First-principles data

Sr3SbBr3 (I4132), Se on Br's site / r²SCAN, against HSE06's band edges / deepest defect energy level (above the VBM or below the CBM, whichever is closer) 0.71 eV / energy of the defect's acceptor level (E_VBM = 0) 0.71 eV / classical carrier capture barrier ΔEb 0.59 eV / E_peak of the acceptor emission 1.07 eV
Y₂HfS₅ (No. 62) / r²SCAN+rVV10 / net spin moment 0.00 μ_B/atom
TcB₆O₁₂ (No. 2), start: HSE06 / spin-polarised G0W0 from HSE06 / energy of the lowest unoccupied d state relative to the CBM (G0W0 on HSE06) 0.00 eV
wadsleyite (magnesium orthosilicate) (No. 74) / TASK / TASK-calculated energy separation between the lowest direct gap and the fundamental gap 0.01 eV
La₅Ir₂O₁₂ (No. 12) / r2SCAN / volume per atom 15.4 Å³ per atom
Ag₂ZnSiO₄ (No. 7) / HSE06 / volume per atom 13.2 Å³ per atom; vs observed: volume = 12.98 Å³/atom (diffraction)
Sr₄MnTiO₈ (No. 65) / r²SCAN+U / ρ_calc 5.23 g/cm^3 / decomposition energy ΔEd (compound minus competing phases) -11 meV/atom
Ag7Nb8O24 (R3), neutral O vacancy / r2SCAN / M_tot(with vacancy) − M_tot(pristine) -1.58 μB